Simulation summary

As measured, unstrained PdCrO2 (delafossite, R-3m) has an ordered moment of 2.2 μB (single crystal, for Cr, 2 K, single-crystal neutron diffraction).
Q: What does DFT-LDA give for PdCrO2 in No. 12 (uniaxial strain ∥ [010]: -1.5%)?
A: The density of states within about 0.4 eV of the Fermi level is 0.374 states/eV per atom, the largest spin moment on one atom is 1.974 μB, the energy relative to the unstrained cell is 1.896 meV/atom and the uniaxial stress, positive in tension is -3.890 GPa.

Q: What does DFT (PBEsol) give for Ge2Si in No. 225 (in the unit cell of Ni2Si)?
A: The density of states within about 0.2 eV of the Fermi level is 0.356 states/eV per atom and the mean Fermi velocity is 14.70 10⁵ m/s.